Calculated properties

Crystal  Space group  System  measured  Theory  Remark  Result
Ti₂Ta₃Nb₃C₄  P3m1, No. 156  uniaxially strained by -1% along [0001]  -  PET-OMat-S (machine-learned potential)  -  strain energy Es 1.456 meV/atom; axial stress under uniaxial loading (tensile positive) -3.408 GPa
ScYAl₂O₆  P-3m1, No. 164  -  -  PBE  -  average volume per atom 11.3 Å³ per atom
Fe₂Co₂PdNi₃  Pmm2, No. 25  (001)-plane biaxial strain: +3%  -  PBEsol  -  DOS within ~0.2 eV of EF 0.784 states/eV per atom; DOS spin polarization near EF -58.25 %; largest atomic spin magnetic moment 2.941 μB; strain energy Es 14.64 meV/atom; average in-plane stress (tensile positive) 6.482 GPa
B2 WMo  Pm-3m  -  -  SCAN  -  average volume per atom 15.6 Å³ per atom
hexagonal cadmium(II) selenide  -  -  band gap 1.7 eV (300 K)  PBE  -  calculated minimum direct band gap 0.519 eV
CoNiIn  P3m1, No. 156  (0001)-plane biaxial strain: +1%  -  SevenNet-l3i5 (machine-learned potential)  -  average volume per atom 14.2 Å³ per atom
4H-carborundum  P6₃mc, No. 186  P = 4 GPa  SiC (R3m) at ambient pressure: volume 10.33 Å³/atom (diffraction)  r2SCAN  -  average volume per atom 10.1 Å³ per atom
Li6CSe  P-6m2  -  -  PBEsol  -  average volume per atom 13.0 Å³ per atom
HfTiN  Cmmm, No. 65  uniaxially strained by -0.5% along [100]  -  PET-OMat-S (machine-learned potential)  -  average volume per atom 13.9 Å³ per atom
GeTe  P63mc  -  GeTe (Fm-3m): volume 27.27 Å³/atom (diffraction)  LDA  -  average volume per atom 31.5 Å³ per atom
K₄PtPdF₁₂  R-3m, No. 166  -  -  PET-MAD-S 1.6 (machine-learned potential)  -  C44 12.11 GPa
Cu₂InAlO₄  P-3m1, No. 164  -  -  rSCAN  -  effective mass of electrons 0.55 m_0
CuPt-ordered Ga₂AsSb  -  -  -  LDA  -  average volume per atom 25.0 Å³ per atom
TaNb₂N₃  P-6m2, No. 187  -  -  AM05  -  DOS within ~0.2 eV of EF 0.094 states/eV per atom
SnPb₃  P3m1, No. 156  P = 0.5 GPa  -  LDA  -  relative change in volume ΔV/V0 -1.354 %
PtCoNiPdSi₈  R3m, No. 160  -  -  r²SCAN+rVV10  -  DOS within ~0.4 eV of EF 0.183 states/eV per atom
SnGeBi₄Te₈  -  ultrathin sheet, uniaxial strain of +0.75% in the sheet plane, transverse to the shortest primitive vector  -  PET-MAD-S 1.6 (machine-learned potential)  -  strain energy Es 0.310 meV/atom; uniaxial stress as force per unit width (positive for tension) 0.491 N/m
ZrVSi₂  Pmc2₁, No. 26  -  -  MACE-MPA-0 (machine-learned potential)  without LO-TO splitting  highest-frequency Γ mode without LO–TO splitting 434 cm-1
HfMoN₂  P-6m2, No. 187  uniaxially strained by -2% along [1-100]  -  MACE-MPA-0 (machine-learned potential)  -  strain energy Es 4.809 meV/atom; axial stress under uniaxial loading (tensile positive) -7.171 GPa
TaNbCN  P3m1, No. 156  (0001)-plane biaxial strain: +1.2%  -  PET-MAD-S 1.6 (machine-learned potential)  -  average volume per atom 11.1 Å³ per atom
Cu₂NiSn  F-43m, No. 216  -  Cu2NiSn (Fm-3m): volume 13.26 Å³/atom (diffraction)  LDA  -  average volume per atom 12.9 Å³ per atom
AsBi₃  Cm, No. 8  -  -  rVV10  -  average Bi-site bond length (3 nearest neighbors) 3.066 Å
CsCl-type LaZn  Pm-3m, No. 221  -  formation enthalpy -59.99 kJ/mol, or -0.3109 eV/atom (powder, 298 K, solution calorimetry in liquid tin)  PET-MAD-S 1.6 (machine-learned potential)  -  ΔEf -0.32 eV per atom
diantimony trisulfide (Sb₂S₃)  R-3m, No. 166  (0001)-plane biaxial strain: +1.2%  unstrained Sb2S3 (Pnma): volume 24.16 Å³/atom (diffraction)  PET-OMat-S+D3(BJ) (machine-learned potential)  -  average volume per atom 24.1 Å³ per atom
Ga₃Al₂InN₆  P31m, No. 157  -  -  PBEsol  -  B0 183 GPa
dilithium oxide (Li₂O)  Pn-3m, No. 224  -  Li2O (Fm-3m): band gap 8.0 eV  HSE06  -  calculated VBM–CBM gap 4.23 eV
Cs2LiBiBr6  Fm-3m  +1% uniaxial strain along [111]  -  MACE-MPA-0 (machine-learned potential)  -  average volume per atom 36.9 Å³ per atom
Sn₄S₇Se  P3m1, No. 156  (0001)-plane biaxial strain: -1.2%  -  HSE06@PBE  -  calculated VBM–CBM gap 1.31 eV
perovskite NaSbO3  Pnma  started as Pna21  -  r2SCAN  -  structural energy difference relative to the Pnma form 0.00 meV/atom
lithium zirconium nitride (Li₂ZrN₂)  P-3m1, No. 164  uniaxially strained by +3% along [11-20]  -  PBEsol  -  average volume per atom 10.2 Å³ per atom
β-trisilicon tetranitride  P6₃/m, No. 176  initialized in the P63 phase  volume 10.39 Å³/atom (150 K, diffraction)  GFN1-xTB (tight binding)  -  average volume per atom 11.3 Å³ per atom
C  -  sheet, +0.5% uniaxial strain in its plane, at right angles to a shortest lattice vector  -  LDA  doubtful: the k-mesh, or the interpolation on it, may be too coarse; without LO-TO splitting  highest-frequency Γ mode without LO–TO splitting 1605 cm-1